formula, space group, case, method, bulk modulus [GPa], experiment
O2 Sb1, Fm-3m, at the lattice parameters of BiO2, GGA-PBEsol, 101, "unstrained O2 Sb1 (C2/c): bulk modulus 105 GPa (powder, 296 K, synchrotron XRD in a diamond anvil cell)"
N3 Sc2 Y1, P-3m1, -, GGA-PBEsol, 195, -
Ga1 N4 Sc2 Y1, R-3m, -, MACE-MPA-0 (machine-learned potential), 180, -
Ag1 Co1 Cu1, Imm2, -, EAM (force field), 134, -